First-principles data

According to PET-MAD-S 1.6 (machine-learned potential), CsRbLiInCl6 [F-43m] has a B<sub>0</sub> of 25 GPa.
In the lab, CsPbBr3 (Pm-3m) shows a volume of 40.45 Å³/atom (diffraction). According to DFT (LDA), cubic CsPbBr3 [Pm-3m] has a volume of 38.8 Å³ per atom.
Experiment gives ZnCO3 (R-3c) at ambient pressure a highest zone-centre phonon of 1408 cm⁻¹ (powder, Raman). At the DFT-PBEsol level, smithsonite (ZnCO3) [R-3c] (at 20 GPa) (remark: without LO-TO splitting) shows a highest Γ-point phonon frequency of 1489 cm⁻¹.
At the DFT-PBEsol level, beta-tin nitride [P6<sub>3</sub>/m] (uniaxially strained by +1% along [0001]) shows a mean strain normal to the load axis of -0.281 %.
At the DFT-HSE06 level, ScAl5N6 [P3m1] shows a computed direct gap E<sub>g</sub>,dir of 4.342 eV.
Experiment gives CuCl (γ) a band gap of 3.39 eV (0 K, direct). At the DFT-HSE06 level, rock-salt copper(I) chloride shows a computed energy band gap of 2.45 eV.
At the PBE+U level, Rb<sub>2</sub>CoSi<sub>2</sub>O<sub>6</sub> [C222<sub>1</sub>] shows a largest local magnetic moment (spin contribution) of 2.700 μB.
In experiments on unstrained LiMnAs (P4/nmm), the volume is 18.72 Å³/atom (diffraction). At the DFT-PBEsol level, LiMnAs [P4/nmm] (ε<sub>biax</sub> = +1% in the (001) plane) shows a volume of 17.0 Å³ per atom.
At the HSEsol level, CdZnO<sub>2</sub> [P3m1] shows a computed direct gap E<sub>g</sub>,dir of 1.382 eV.
In experiments on InSe (P-6m2), the band gap is 1.31 eV (4 K, near-band-edge photoluminescence peak). According to DFT-HSE06, epsilon-InSe [P-6m2] has a computed energy band gap of 1.03 eV.
According to MACE-MPA-0 (machine-learned potential), TaWCN [Pmm2] has a lowest optical phonon frequency at Γ (imaginary shown as negative) of 93.43 cm⁻¹.
At the EAM (force field) level, MgPb [Pmma] (ε<sub>biax</sub> = +1.5% in the (001) plane) (remark: doubtful: it relaxed to a cell whose proportions differ from the given one's by over 8%) shows a lowest optical phonon frequency at Γ (imaginary shown as negative) of 40.05 cm⁻¹.
According to r²SCAN+D4, lanthanum oxide [P-3m1] (ε<sub>biax</sub> = -1.2% in the (10-10) plane) has a lowest optical phonon frequency at Γ (imaginary shown as negative) of 105.2 cm⁻¹.
According to HSE06@PBE, a free-standing 2D crystal of BiInSTe<sub>2</sub> has a computed energy band gap of 1.06 eV.
According to r²SCAN+D3(BJ)-ATM, TaIrO4 [P21/c] (at 20 GPa) has an electron effective mass m* of 0.84 m0.
According to HSE06@PBE, Sn<sub>2</sub>S<sub>3</sub>Se [Cm] (P = 6 GPa) has a computed direct gap E<sub>g</sub>,dir of 1.448 eV.